At the PBEsol level, an atomically thin sheet of NiTe shows a computed band gap of 0.00 eV.

According to HSE06@PBE, ordered Hf₀.₅Zr₀.₅O₂ (P-4m2) (under uniaxial strain of -2% in the [001] direction) has a computed band gap of 6.10 eV.

At the PBE level, Ba₂Zn₃As₂O₂ (I4/mmm) (in the unit cell of Sr₂Zn₃As₂O₂) (remark: doubtful: the gap is so narrow that the bands may be crossed or inverted) shows a computed band gap of 0.11 eV.

At the PBE0@PBE level, ordered MoS₁.₅Se₀.₅ (P3m1) (biaxially strained by -1.5% in the (0001) plane) shows a computed band gap of 1.86 eV. As measured, MoS1.5Se0.5 (alloy, P63/mmc) has an optical gap of 1.79 eV (1 layer, photoluminescence).

At the HSE06@PBE level, GaAl4As5 (Imm2) shows a computed band gap of 2.07 eV.

According to PBEsol, BaCd₂P₂ (P-3m1) (biaxially strained by +0.8% in the (0001) plane) has a computed band gap of 0.50 eV. In experiments on unstrained BaCd2P2 (P-3m1), the band gap is 1.51 eV (extrapolated with Varshni's formula, for 0 K, by photoluminescence).

At the HSE06@PBE level, PbSrHf₂O₆ (Pmm2) shows a computed band gap of 4.72 eV.

According to PBEsol, MnFeOS (R3m) has a computed band gap of 0.00 eV.

According to GLLB-SC, cubic CaTiO₃ (Pm-3m) (pressure: 1.5 GPa) has a computed band gap of 4.03 eV. When CaTiO3 (Pnma) at ambient pressure is measured, the band gap is 3.49 eV.

According to HSE06, SnGeTe2 (C2/m) (R-3m order) has a computed band gap of 0.49 eV.

According to HSE06@PBE, ordered Sn₀.₂₅Ge₀.₇₅O₂ (Cmmm) has a computed band gap of 2.97 eV.

According to GW (G0W0@PBEsol), Janus SnSSe has a computed band gap of 1.26 eV. Measurements on SnSSe (alloy, P-3m1) find a band gap of 1.59 eV (nanostructure, diffuse reflectance).

According to LDA, In2AsSb (C222) (-1.5% uniaxial strain along [100], other dimensions held) has a computed band gap of 0.00 eV. Experiment gives InAs0.50Sb0.50 (alloy, zinc blende, F-43m) a band gap of 0.11 eV (film, 5 K, magneto-infrared transmission).

At the optB86b-vdW level, Ga₂AsBi (P-4m2) (pressure: 1.5 GPa) shows a computed band gap of 0.00 eV.

According to LDA, Sr₂PbNbO₆ (Fm-3m) has a computed band gap of 0.00 eV.

At the HSEsol level, zinc-blende Si₀.₅Sn₀.₅ shows a computed band gap of 1.04 eV.